Simulation summary

Task: estimate the HSE06 result for ZnIn2PbAs4 [I-42m].
Answer: volume 27.7 Å³/atom

Q: What does PBEsol give for C2Ge2Si3Sn [Cm] (at 1.5 GPa)?
A: The volume is 15.7 Å³/atom.

Task: estimate the LDA result for CoNb4NiW2 [R-3m].
Answer: volume 15.0 Å³/atom

Q: What does PET-OMAD-S (machine-learned potential) give for karrooite (MgO5Ti2) [Cmcm] (+1.6% biaxial strain in the (010) plane)?
A: The volume is 11.5 Å³/atom.
In the lab, unstrained MgO5Ti2 (Cmcm) shows a volume of 11.37 Å³/atom (diffraction).

Task: estimate the r²SCAN result for BGa3N3P [Cm] (at 6 GPa).
Answer: volume 11.4 Å³/atom

Task: estimate the PBEsol result for O5Pr2S2Zr2 [I4/mmm] (+1.5% biaxial strain in the (001) plane).
Answer: volume 17.3 Å³/atom

Task: estimate the MACE-MPA-0 (machine-learned potential) result for As2Ga6InN5 [R3m].
Answer: volume 15.5 Å³/atom

Task: estimate the MACE-MPA-0 (machine-learned potential) result for Cu4IrNi3 [Cmm2].
Answer: volume 12.0 Å³/atom

Task: estimate the PBE+U result for CuEuS3Tm [Cmcm].
Answer: volume 21.3 Å³/atom

Task: estimate the PBEsol result for LiIO3 [P63] (+1% uniaxial strain along [0001]).
Answer: volume 12.9 Å³/atom
When unstrained LiIO3 (P63) is measured, the volume is 13.44 Å³/atom (diffraction).

Task: estimate the PET-OMAD-S (machine-learned potential) result for Ag3Sn4 [R-3m].
Answer: volume 22.0 Å³/atom

Q: What does PET-OMat-S+D3(BJ) (machine-learned potential) give for InSeI [P3m1]?
A: The volume is 30.6 Å³/atom.
In experiments on InSeI (I41/a), the volume is 36.45 Å³/atom (diffraction).

Q: What does r²SCAN give for Cs2Tl3I2Br3 [C2/m]?
A: The volume is 45.0 Å³/atom.

Q: What does HSE06+D3 give for C4H8N3O4P [P1] (at 4.5 GPa)?
A: The volume is 8.0 Å³/atom.
Experimentally, C4H8N3O4P (P1) at ambient pressure has a volume of 9.61 Å³/atom (293 K, diffraction).

Q: What does PBEsol give for C4GeS2SiTi8 [Imm2]?
A: The volume is 12.5 Å³/atom.

Q: What does r²SCAN give for Cr6PbSn [Pm-3]?
A: The volume is 13.8 Å³/atom.